DFT-r2SCAN predicts that Sm3Os [Pnma] (remark: 4f levels left out) has a calculated band gap of 0.00 eV.

DFT-r2SCAN predicts that CrNaS [P4/nmm] has a calculated band gap of 0.00 eV.

r2SCAN+rVV10 predicts that NdTcB2O8 [P21/c] (no spin) (remark: 4f levels left out) has a calculated band gap of 3.83 eV.

r2SCAN+rVV10 gives PbS4SnTl2 [I-42m] a calculated band gap of 1.20 eV.

r2SCAN0 gives NaYF4 [P3] a calculated band gap of 11.29 eV.

DFT-r2SCAN gives AlC2SiTi3V [P3m1] a calculated band gap of 0.00 eV.

DFT-r2SCAN predicts that Au2CaGa [Cmcm] has a calculated band gap of 0.00 eV.

DFT-r2SCAN predicts that Ni4GaAs [Pmn21] (no spin) has a calculated band gap of 0.00 eV.

r2SCAN+rVV10 gives BaBiFMn [P4/nmm] a calculated band gap of 1.03 eV.

When Ag3PS4 (Pmn21) is measured, the band gap is 2.43 eV (powder, diffuse reflectance). r2SCANh predicts that Ag3PS4 (silver thiophosphate) [R3] has a calculated band gap of 2.08 eV.

DD-r2SCANH with spin-orbit coupling predicts that In2Mg2Se5 [P-3m1] has a calculated band gap of 1.76 eV.

HSEsol predicts that NaLiBa2P2 [Ibam] has a calculated band gap of 0.84 eV.

DFT-r2SCAN gives ordered Mg1.5Cd1.5Bi2 [Pm] a calculated band gap of 0.00 eV.

r2SCAN+rVV10 gives Cr3NPt [P-4m2] a calculated band gap of 0.00 eV.

r2SCAN+U gives CoF4 [P21/c] a calculated band gap of 1.15 eV.

r2SCAN+U gives Cr3Ga2O8 [P1] a calculated band gap of 0.06 eV.

r2SCAN+U gives CsO8S2V [P-3] a calculated band gap of 1.57 eV.

DFT-HSE06 predicts that GaNiV [F-43m] has a calculated band gap of 0.52 eV.

DFT-PBEsol gives Cu4S5Sn [I-4] a calculated band gap of 0.00 eV.

When CaAl2S4 (Fddd) is measured, the band gap is 4.63 eV (single crystal, 300 K, optical energy gap). DFT-r2SCAN predicts that CaAl2S4 [I-4] has a calculated band gap of 4.58 eV.

DFT-r2SCAN predicts that Ca2Hg3In3 [Im-3m] has a calculated band gap of 0.00 eV.

DFT-HSE06 predicts that Na2Po2Zn [Ibam] has a calculated band gap of 1.58 eV.

r2SCAN+rVV10 predicts that Rb3(OH)3·2H2O [P1] has a calculated band gap of 4.39 eV.

Experiment gives BiTeI (P3m1) an optical gap of 0.45 eV (295 K, indirect edge, includes participating phonon energy, absorption edge). GW (G₀W₀@r2SCAN) predicts that BiTeI (bismuth telluroiodide) [P3m1] (start: r²SCAN) has a calculated band gap of 1.85 eV.

DFT-HSE06 predicts that AcNbO4 [I41/a] has a calculated band gap of 6.14 eV.

Measurements on ClCuHgS (orthorhombic) find a band gap of 1.52 eV (298 K). DFT-HSE06 gives ClCuHgS [P2/m] a calculated band gap of 1.64 eV.

r2SCAN+rVV10 gives Cl6Li2Ti [R-3] a calculated band gap of 2.41 eV.

DFT-HSE06 gives LiBC [F-43m] a calculated band gap of 2.68 eV.

r2SCAN+rVV10 gives O4S2Th3 [I4/mmm] a calculated band gap of 1.94 eV.

DFT-r2SCAN gives H6RhRu [Imm2] (without spin polarization) a calculated band gap of 0.00 eV.

PBE0 predicts that KCO2F (potassium fluoroformate) [Pnma] has a calculated band gap of 7.86 eV.

Experiment gives MnF2 (rutile, P42/mnm) a band gap of 9.0 eV. DFT-r2SCAN gives MnF2 (manganese(II) fluoride) [Fm-3m] a calculated band gap of 3.46 eV.